Computed values

Within DFT (PBEsol), As substituting for S (next to 6 Mg) in Mg6CdZnS8 [P4/mmm] (1 in 16) (remark: doubtful) is found to have a calculated widest band gap in the vicinity of the Fermi level of 0.307 eV.
Within PBE0-1/3, BaCu3O4 [Cmmm, #65] (remark: doubtful) is found to have a calculated widest band gap in the vicinity of the Fermi level of 4.648 eV, a calculated HOMO-LUMO energy gap ΔE_HL of 4.648 eV and a largest atomic spin magnetic moment of 0.696 μB.
Within HSE06 hybrid DFT, Ca_Zn in B1 ZnO (substitution level 1/27) is found to have a calculated widest band gap in the vicinity of the Fermi level of 2.771 eV and a calculated HOMO-LUMO energy gap ΔE_HL of 2.771 eV. Experimentally, undoped ZnO (hexagonal) has a band gap of 3.3 eV (4 K, direct).
HfTiNi2Si2 [R3m, #160] was studied in r2SCAN meta-GGA, where its calculated widest band gap in the vicinity of the Fermi level equals 0.856 eV and its calculated HOMO-LUMO energy gap ΔE_HL equals 0.856 eV.
Sn3ZnO4 [Amm2, #38] was studied in DFT-LDA, where its calculated widest band gap in the vicinity of the Fermi level equals 0.702 eV and its calculated HOMO-LUMO energy gap ΔE_HL equals 0.702 eV.
Hf substituting for Lu in NaLuRuH6 [F-43m] (1 in 4) was studied in HSE06 hybrid DFT, where its calculated widest band gap in the vicinity of the Fermi level equals 3.657 eV and its calculated HOMO-LUMO energy gap ΔE_HL equals 0.000 eV.
AgC4N3 [Ima2, #46] was studied in HISS, where its calculated widest band gap in the vicinity of the Fermi level equals 5.268 eV and its calculated HOMO-LUMO energy gap ΔE_HL equals 5.268 eV.
MgCd6Te7 [Imm2, #44] was studied in r2SCAN+D4, where its calculated widest band gap in the vicinity of the Fermi level equals 1.367 eV and its calculated HOMO-LUMO energy gap ΔE_HL equals 1.367 eV.
Within DD-r2SCANH, La_Ti in ramsdellite TiO2 [Pnma, #62] (substitution level 1/8) is found to have a calculated widest band gap in the vicinity of the Fermi level of 3.034 eV, a calculated HOMO-LUMO energy gap ΔE_HL of 3.034 eV, a total spin magnetic moment of the cell of 1 μB and a largest atomic spin magnetic moment of 0.586 μB. Experiment gives undoped TiO2 (tetragonal) a band gap of 3.05 eV.
Within vdW-DF-C09, neutral Se_i in Zn7Se5Te2 [R3m, #160] (42-atom simulation cell) is found to have a calculated widest band gap in the vicinity of the Fermi level of 0.528 eV and a calculated HOMO-LUMO energy gap ΔE_HL of 0.528 eV.
Within TASK, Sc3AlN4 [P2/m, #10] is found to have a calculated widest band gap in the vicinity of the Fermi level of 1.067 eV and a calculated HOMO-LUMO energy gap ΔE_HL of 1.067 eV.
CsAgTeS3 [P2_1/c, #14] was studied in M11, where its calculated widest band gap in the vicinity of the Fermi level equals 7.602 eV and its calculated HOMO-LUMO energy gap ΔE_HL equals 7.602 eV. As measured, CsAgTeS3 (β-KAgTeS3 type) has a band gap of 2.4 eV.
Te_Al (site 1 of 2) in SrAl4O7 [C2/c, #15] (substitution level 1/8) was studied in RS-DDH, where its calculated widest band gap in the vicinity of the Fermi level equals 3.578 eV, its calculated HOMO-LUMO energy gap ΔE_HL equals 3.578 eV, its total spin magnetic moment of the cell equals 1 μB and its largest atomic spin magnetic moment equals 0.518 μB. In experiments on SrAl4O7 (C2/c), the optical gap is 5.11 eV (powder, doped with 15% Dy3+, combustion synthesis, UV absorption).
In_Mg (site 2 of 2) in Mg2ZnSn5O8 [Pmm2, #25] (substitution level 1/4) was studied in r2SCAN meta-GGA, where its calculated widest band gap in the vicinity of the Fermi level equals 1.074 eV and its calculated HOMO-LUMO energy gap ΔE_HL equals 0.000 eV.
Zn_Fe in Rh2O3(II)-type Fe2O3 (substitution level 1/16) was studied in r2SCANh, where its calculated widest band gap in the vicinity of the Fermi level equals 1.097 eV, its calculated HOMO-LUMO energy gap ΔE_HL equals 1.097 eV, its total spin magnetic moment of the cell equals 72 μB and its largest atomic spin magnetic moment equals 4.155 μB. When Fe2O3 (hematite, R-3c) is measured, the band gap is 2.1 eV (n-type).
Neutral v_Hf in HfSeH2 [R3m, #160] (32-atom simulation cell) was studied in HSE06 hybrid DFT (remark: doubtful: the moment doesn't fit the electron count, so bands are partly filled on this k-mesh), where its calculated widest band gap in the vicinity of the Fermi level equals 0.866 eV, its calculated HOMO-LUMO energy gap ΔE_HL equals 0.000 eV, its total spin magnetic moment of the cell equals 1 μB and its largest atomic spin magnetic moment equals 0.287 μB.
Within r2SCAN meta-GGA, S_I in LiI [Fm-3m, #225] (substitution level 1/27) is found to have a calculated widest band gap in the vicinity of the Fermi level of 5.042 eV and a calculated HOMO-LUMO energy gap ΔE_HL of 0.000 eV. When undoped LiI (Fm-3m) is measured, the band gap is 5.9 eV.
Within DFT (PBEsol), MgCdSSe [P3m1] is found to have a calculated widest band gap in the vicinity of the Fermi level of 1.238 eV and a calculated HOMO-LUMO energy gap ΔE_HL of 1.238 eV.
Within MS1, Li_Mg in cubic Mg2Ge (substitution level 1/32) is found to have a calculated widest band gap in the vicinity of the Fermi level of 0.332 eV and a calculated HOMO-LUMO energy gap ΔE_HL of 0.000 eV. Measurements on undoped Mg2Ge (antifluorite, Fm-3m) find a band gap of 0.54 eV (298 K).
Nb_V (site 3 of 3) in Ba2V3O9 [P2_1, #4] (substitution level 1/6) was studied in HSE06 hybrid DFT, where its calculated widest band gap in the vicinity of the Fermi level equals 2.474 eV, its calculated HOMO-LUMO energy gap ΔE_HL equals 2.474 eV, its total spin magnetic moment of the cell equals 2 μB and its largest atomic spin magnetic moment equals 1.601 μB.
Neutral Nb_Ga in GaNbO4 [I4_1md, #109] (36-atom simulation cell) was studied in optB86b-vdW, where its calculated widest band gap in the vicinity of the Fermi level equals 1.588 eV and its calculated HOMO-LUMO energy gap ΔE_HL equals 0.329 eV.
P_Te in Rb4HfTe4 [I-42m, #121] (substitution level 1/16) was studied in HSE06 hybrid DFT, where its calculated widest band gap in the vicinity of the Fermi level equals 1.697 eV, its calculated HOMO-LUMO energy gap ΔE_HL equals 1.088 eV, its total spin magnetic moment of the cell equals 1 μB and its largest atomic spin magnetic moment equals 0.438 μB.
Within HSE06 hybrid DFT, a neutral Ge-on-P antisite in Fr2GeP2 [Ibam] (30-atom cell) is found to have a calculated widest band gap in the vicinity of the Fermi level of 1.046 eV, a calculated HOMO-LUMO energy gap ΔE_HL of 1.046 eV, a total spin magnetic moment of the cell of 1 μB and a largest atomic spin magnetic moment of 0.299 μB.
Within DFT (PBEsol), In_Hg in KHgC2N2I [Cmcm, #63] (substitution level 1/6) is found to have a calculated widest band gap in the vicinity of the Fermi level of 2.381 eV and a calculated HOMO-LUMO energy gap ΔE_HL of 0.000 eV.
Mg_Be (site 1 of 3) in Be3Zn3SeTe5 [P3m1, #156] (substitution level 1/9) was studied in GW (G₀W₀@r2SCAN), where its calculated widest band gap in the vicinity of the Fermi level equals 2.273 eV and its calculated HOMO-LUMO energy gap ΔE_HL equals 2.273 eV.
Within HSE06 hybrid DFT, a neutral Cd-on-Te antisite (site 1 of 6) in Cd3Hg2ZnTe6 [Pm] (24-atom cell) is found to have a calculated widest band gap in the vicinity of the Fermi level of 0.501 eV and a calculated HOMO-LUMO energy gap ΔE_HL of 0.501 eV.
A neutral Ti vacancy (next to 3 S and 3 Se) in TiSnS3Se [P3m1] (36-atom cell) was studied in r2SCAN+rVV10, where its calculated widest band gap in the vicinity of the Fermi level equals 0.311 eV and its calculated HOMO-LUMO energy gap ΔE_HL equals 0.311 eV.
P_O (4-fold site) in LiScSi2O6 clinopyroxene [C2/c, #15] (substitution level 1/24) was studied in r2SCAN0 (remark: doubtful), where its calculated widest band gap in the vicinity of the Fermi level equals 3.173 eV.
Within HISS, neutral Co_Gd in Gd3CoAlS7 [P6_3, #173] (24-atom simulation cell) is found to have a calculated widest band gap in the vicinity of the Fermi level of 2.097 eV, a calculated HOMO-LUMO energy gap ΔE_HL of 2.097 eV, a total spin magnetic moment of the cell of 37 μB and a largest atomic spin magnetic moment of 7.028 μB.
Within PBE0, Ti_W in 2H-WTe2 (doped with 12.5% titanium) (remark: doubtful: a hybrid seldom loses a moment, so this one has probably kept a false state from its start) is found to have a calculated widest band gap in the vicinity of the Fermi level of 1.000 eV, a calculated HOMO-LUMO energy gap ΔE_HL of 1.000 eV, a total spin magnetic moment of the cell of 0.000 μB and a largest atomic spin magnetic moment of 0.000 μB. In experiments on WTe2 (1T' monolayer, Pmn21), the band gap is 0.06 eV (monolayer, film, ARPES).
Within HSE06 hybrid DFT, Ir_Rh in KRhTe2 [P-3m1, #164] (substitution level 1/9) is found to have a calculated widest band gap in the vicinity of the Fermi level of 1.010 eV and a calculated HOMO-LUMO energy gap ΔE_HL of 1.010 eV.
Within r2SCAN meta-GGA, CaMg2PBi [P3m1, #156] is found to have a calculated widest band gap in the vicinity of the Fermi level of 1.020 eV and a calculated HOMO-LUMO energy gap ΔE_HL of 1.020 eV.